{"compound": "o-MAX TiMo2AlC2", "method": "DFT-PBEsol", "energy of formation [eV/atom]": -0.54}
{"compound": "Hg2SnPbP4 (mercury tin lead phosphide)", "space_group": "I-4", "method": "DFT-PBEsol", "energy of formation [eV/atom]": 0.10}
{"compound": "Ti4AlC2S", "space_group": "P-6m2", "method": "DFT-HSE06", "volume [Å³/atom]": 13.0}
{"compound": "Ba6Bi2SbBr3", "space_group": "C2/m", "method": "DFT-HSE06", "calculated band gap [eV]": 1.43}
{"compound": "Al5AsSb4", "space_group": "R3m", "system": "at 1 GPa", "method": "DFT-PBEsol", "calculated smallest direct gap [eV]": 0.431}
{"compound": "SrLa2ZnO5 (strontium lanthanum zinc oxide)", "space_group": "I4/mcm", "method": "SevenNet-l3i5 (machine-learned potential)", "energy of formation [eV/atom]": -2.80}
{"compound": "CaPb4S5 (calcium lead sulfide)", "space_group": "Immm", "method": "DFT-r2SCAN", "density [g/cm³]": 6.565, "mean distance to the nearest neighbour [Å]": 2.927, "lattice constant a [Å]": 4.179, "lattice constant b [Å]": 5.928, "lattice constant c [Å]": 21.02, "mean distance from the Ca site to its 6 nearest neighbours [Å]": 2.900}
{"compound": "CdHg3H4Br4", "space_group": "P1", "method": "DFT-PBEsol", "highest zone-centre vibration of the computed cell [cm⁻¹]": 4222}
{"compound": "lanthanum copper oxytelluride", "space_group": "P4/nmm", "method": "DFT-HSE06", "lattice constant a [Å]": 4.175, "lattice constant c [Å]": 9.433, "density [g/cm³]": 6.989, "mean distance to the nearest neighbour [Å]": 2.530, "measured": "a = 4.181, c = 9.344 Å"}
{"compound": "Sb2AlAs3", "space_group": "P-3m1", "method": "DFT-PBEsol", "elastic constant C33 [GPa]": 102.4, "elastic constant C44 [GPa]": 58.77, "Drude plasma energy (mean over directions) [eV]": 6.532, "Drude plasma energy (in the basal plane) [eV]": 6.324, "Drude plasma energy (along c) [eV]": 6.930, "resistivity times mean free path, ρλ (mean over directions) [10⁻¹⁶ Ω m²]": 11.54}
{"compound": "CuIn3Sb2Te2", "space_group": "P-4m2", "system": "-1% strain applied along the [100] axis", "method": "DFT-r2SCAN", "lowest optical phonon at the zone centre (negative if imaginary) [cm⁻¹]": 35.96}
{"compound": "intermetallic W2Co3Cu", "space_group": "R-3m", "system": "in the unit cell of Nb2Co3Cu", "method": "AM05", "density of states within about 0.2 eV of the Fermi level [states/eV per atom]": 1.432, "spin polarisation near the Fermi level [%]": -18.72, "largest spin moment on one atom [μB]": 0.466}
{"compound": "SrAl2Te4 (strontium aluminum telluride)", "space_group": "Cccm", "method": "AM05", "remark": "doubtful: it includes the strain energy of another functional's geometry", "energy of formation [eV/atom]": -0.80}
{"compound": "intermetallic MnAu4", "space_group": "C2/m", "method": "HSEsol", "remark": "not the ground state", "calculated band gap [eV]": 0.00}
{"compound": "CaO2", "space_group": "Pna21", "system": "-3% biaxial strain in the (001) plane, other dimensions held", "method": "DFT-HSE06", "calculated smallest direct gap [eV]": 5.988}
{"compound": "Zr3Nb3C4 (zirconium niobium carbide)", "space_group": "C2", "method": "optPBE-vdW", "energy of formation [eV/atom]": -0.65}